Calculations on Fe2Pd8Sb (C2/m) with DFT (r2SCAN) yield a principal EFG component V$_{zz}$ at the Fe site of -1.56 ×10²¹ V/m², an EFG asymmetry parameter η at the Fe site of 0.26, a principal EFG component V$_{zz}$ at the Sb site of -9.40 ×10²¹ V/m², an EFG asymmetry parameter η at the Sb site of 0.19, a Sb NQCC (absolute value) of 123 MHz and a maximum antimony nuclear quadrupole resonance (NQR) frequency of 36.8 MHz.
Calculations on ZrNbGe (Pnma, orthorhombic) with DFT (r2SCAN) yield a Ge 4p electron count per atom (filled states) of 3.0 and a normalized first moment of the occupied Ge 4p projected density of states about E$_F$ of -2.85 eV.
With r²SCAN+rVV10, we obtain for Y$_2$TeS (R3m, rhombohedral) an average Bader volume of Y of 16.7 Å³, an average Bader volume of Te of 37.7 Å³ and an average Bader volume of S of 27.8 Å³.
Calculations on D023 TiAl$_3$ (I4/mmm, tetragonal) with DFT (r2SCAN) yield a Drude plasma frequency of 3.94 eV, an rms Fermi velocity ⟨v_F²⟩^(1/2) of 5.36 ×10⁵ m/s, a ρ$_0$ × λ of 18.3 ×10⁻¹⁶ Ω m², a ħω_p,min of 3.13 eV, a maximum Drude plasma frequency of 4.29 eV and a resistivity–mean free path product along the best axis of 15.4 ×10⁻¹⁶ Ω m².
With r²SCAN+rVV10, we obtain for Sr2AgAu4Sb3 (P-4m2) an absorptive part ε$_2$ of the interband dielectric function averaged from 800 to 2500 nm of 23.
With hybrid DFT (HSE06), we obtain for MgMnSb$_2$S$_4$Br$_2$ (C2/m, monoclinic) a theoretical direct gap E$_g$^dir of 2.40 eV and a theoretical band gap with SOC of 2.28 eV.
With DFT (r2SCAN), we obtain for MnP-type FeP (Pnma, orthorhombic) a shear modulus μ of 146 GPa, a Young's modulus E of 340 GPa, a Poisson's ratio (μ) of 0.17, a density ρ of 6.36 g/cm3, a modulus of hydrostatic compression of 167 GPa and an A^U of 0.16. In experiments on it, the density is 6.07 g/cm³ (MnP type, 298 K) and the bulk modulus is 205 GPa (MnP-type orthorhombic, high-pressure diffraction).
With DFT (r2SCAN), we obtain for Sr$_2$PdAgAl$_4$ (Amm2, orthorhombic) a reflectance trough wavelength of 550 nm and a reflectivity at the bottom of the spectral dip of 43 %.
With r²SCAN+rVV10, we obtain for RbBaAg2Te4 (I4mm) a principal EFG component V$_{zz}$ at the Rb site of -0.31 ×10²¹ V/m², an EFG asymmetry parameter η at the Rb site of 0.00, a Rb NQCC (absolute value) of 0.987 MHz, a maximum rubidium nuclear quadrupole resonance (NQR) frequency of 0.494 MHz, a principal EFG component V$_{zz}$ at the Ag site of -3.25 ×10²¹ V/m² and an EFG asymmetry parameter η at the Ag site of 0.95.
Calculations on Rb$_3$CeHo$_2$S$_6$ (C2/m, monoclinic) with r²SCAN+rVV10 yield a mean atomic volume of 27.6 Å3/atom.
Calculations on Y$_2$Pt$_3$CuSn$_4$ (P-4m2, tetragonal) with DFT (r2SCAN) yield an unscreened plasma energy of the conduction electrons of 5.08 eV, a lowest principal unscreened plasma frequency of 4.91 eV, a lowest volume plasmon energy E$_p$ of 13.81 eV, a fraction of incident sunlight absorbed by an opaque specimen of 43 %, a visible light transmission (VLT) through a 10 nm film of 32 % and a hyperbolic spectral bandwidth Δ(ħω) of 0.00 eV.
With DFT (r2SCAN), we obtain for V$_2$FeRuSb$_2$ (Pm, monoclinic) a shear modulus μ of 51.9 GPa, a Young's modulus E of 136 GPa, a Poisson's ratio (μ) of 0.31, a density ρ of 8.03 g/cm3, a modulus of hydrostatic compression of 117 GPa and an A^U of 0.29.
Calculations on NiAgSn$_6$ (R-3, rhombohedral) with DFT (r2SCAN) yield a density of states at the Fermi level with spin-orbit coupling of 0.41 per eV per atom.
With hybrid DFT (HSE06), we obtain for Ca3CrN4 (Pnma) a theoretical E$_g$ of 2.55 eV.
With r²SCAN+rVV10, we obtain for LaIrSb2 (Cmmm) an elastic constant C$_{44}$ of 104 GPa, an elastic constant C$_{55}$ of 13.4 GPa and an elastic constant C$_{66}$ of 20.3 GPa.
Calculations on TiIn (P4/mmm) with DFT (r2SCAN) yield a net magnetic moment μ of 0.00 μ_B/atom.
Calculations on Sc$_2$MgPt (P4/mmm, tetragonal) with DFT (r2SCAN) yield a Drude plasma frequency of 4.30 eV, an rms Fermi velocity ⟨v_F²⟩^(1/2) of 5.14 ×10⁵ m/s, a ρ$_0$ × λ of 14.3 ×10⁻¹⁶ Ω m², a ħω_p,min of 3.33 eV, a maximum Drude plasma frequency of 4.70 eV and a resistivity–mean free path product along the best axis of 12.1 ×10⁻¹⁶ Ω m².
Calculations on Y$_4$Ru$_2$Cu (R-3m, rhombohedral) with DFT (r2SCAN) yield an unscreened plasma energy of the conduction electrons of 3.21 eV, a lowest principal unscreened plasma frequency of 2.85 eV, a lowest volume plasmon energy E$_p$ of 11.10 eV, a −Re(ε)/Im(ε) at a wavelength of 633 nm of 0.19, a fraction of incident sunlight absorbed by an opaque specimen of 42 % and a visible light transmission (VLT) through a 10 nm film of 26 %.
With r²SCAN+SOC, we obtain for FrNa2PS4 (I-42m) a hole-band spin splitting of 3 meV, a linear-in-k valence-band spin-splitting parameter of 0.07 eV Å and a conduction-band spin splitting of 0.00 meV.
With DFT (r2SCAN), we obtain for CaCd2P2 (P-3m1) an enthalpy of formation of -0.72 eV/atom.
Calculations on Sc$_3$Cu$_3$GeSi$_2$ (P-62m, hexagonal) with DFT (r2SCAN) (remark: metallic, and in good metals electrons carry most of the heat) yield a carrier thermal conductivity at 300 K according to the Wiedemann–Franz law of 25 W m-1 K-1, a Pugh's ratio B/G of 1.48, a longitudinal sound velocity of 6.45 km/s, a transverse speed of sound of 3.85 km/s, a v$_m$ of 4.26 km/s, a Θ$_D$ of 506 K and a minimum lattice thermal conductivity κ$_{min}$ of 1.3 W m-1 K-1.
With hybrid DFT (HSE06), we obtain for C$_3$H$_9$N$_3$O$_3$ (P-1, triclinic) a theoretical direct gap E$_g$^dir of 5.69 eV and a theoretical band gap with SOC of 5.63 eV.
With DFT (r2SCAN), we obtain for Sr$_2$RuPt$_3$Ge$_4$ (P-4m2, tetragonal) a Sr-4d N(E$_F$) per eV per Sr atom of 0.39, a Ru-4d N(E$_F$) per eV per Ru atom of 0.59, a Pt-5d N(E$_F$) per eV per Pt atom of 0.23, a Ge-4s N(E$_F$) per eV per Ge atom of 0.053 and a Ge-4p N(E$_F$) per eV per Ge atom of 0.35.
With DFT (r2SCAN), we obtain for LaPd$_2$PtSi (I4mm, tetragonal) a compression modulus of 137 GPa.
With DFT (r2SCAN), we obtain for Ca3Ni4Ge2 (C2/m) a compression modulus of 77 GPa.
Calculations on the Mössbauer hyperfine parameters of 121Sb in Sc$_6$C$_2$Sb$_3$ (I4/mmm, tetragonal) with DFT (r2SCAN) yield a site-averaged isomer shift δ$_{IS}$ (rel. to InSb) of 1.69 mm/s.
Calculations on NiCoTe$_2$ (P-4m2, tetragonal) with r²SCAN+rVV10 yield a mean atomic volume of 21.4 Å3/atom.
With r²SCAN+rVV10, we obtain for Na2UGeTe4 (P2/m) an electron effective mass along b of 2.4 mₑ, a conduction-band effective mass at 3° from [10−1] of 7.8 mₑ and a conduction-band effective mass at 4° from [101] of 14 mₑ.
Calculations on MnVAsO$_6$ (P-31c, trigonal) with r²SCAN+U yield a Bader partial charge averaged over Mn sites of 1.67 e, a Bader partial charge averaged over V sites of 2.38 e, a Bader partial charge averaged over As sites of 2.90 e and a Bader partial charge averaged over O sites of -1.16 e.
Calculations on Sc$_3$Mo$_4$ (I4/mmm, tetragonal) with DFT (r2SCAN) yield a lightness in the CIE L*a*b* color space of 79, a colour parameter a* of -1, a yellowness (b*) of 0.00 and a CIELAB chroma of 1.
With DFT (r2SCAN), we obtain for Ca$_5$Pd$_6$In (Immm, orthorhombic) a real relative permittivity (n² − k²) at 633 nm of -8.7 and an optical dielectric constant (imaginary part, 633 nm) of 7.1.
With DFT (r2SCAN), we obtain for K$_2$NpF$_6$ (Immm, orthorhombic) a theoretical E$_g$ of 1.57 eV.